Calculated properties

| Formula | Symmetry | System | Theory | Remark | Ionization potential [eV] | experiment |
|---|---|---|---|---|---|---|
| Ga3Te2Se | - | 2D sheet | DFT (PBEsol) | - | 5.1 | - |
| hexagonal WO3 | P6/mmm | (11-20) surface, 12.3 Å film | DFT (PBE) | - | 6.5 | - |
| α-SnSe | - | 2D sheet, 2 layers thick | DFT (LDA) | - | 4.7 | SnSe (orthorhombic (GeS-type, Pnma)): ionisation energy 4.92 eV ((100) face, XPS secondary cut-off) |
| ordered MoTe0.5S0.5Se | - | 2D sheet | DFT (LDA) | - | 5.5 | - |
| orthorhombic LiInSe2 | - | (0 1 0) facet, t_film = 12.6 Å | PBEsol+D3(BJ) | - | 6.0 | - |
| 1T-HfS2 | #164 | 2D sheet, 3 layers thick | DFT (LDA) | - | 6.5 | - |
| YScInN3 | - | slab model of the (010) surface, slab thickness of about 7 Å, indexed in the ordered cell, Y atoms nearest the surface replaced with Ga | hybrid DFT (HSE06) | - | 5.1 | - |
| H4NBr phase IV | - | (1 1 0) facet, t_film = 14.0 Å | DFT (PBEsol) | - | 5.6 | - |
| Ga2SbBi | I-42d | (110) surface, 6.7 Å film | DFT (PBE) | - | 4.2 | - |
| HfSn2S3Se3 | - | sheet | hybrid DFT (HSE06) | doubtful | 6.6 | - |
| ordered Ga0.5Al0.5N | - | slab model of the (11-20) surface, around 8 angstroms thick, outermost gallium swapped out for indium | DFT (r2SCAN) | - | 5.3 | - |
| As2Se3 | #12 | 2D sheet, 1 monolayer | RPBE+D3 | - | 5.0 | - |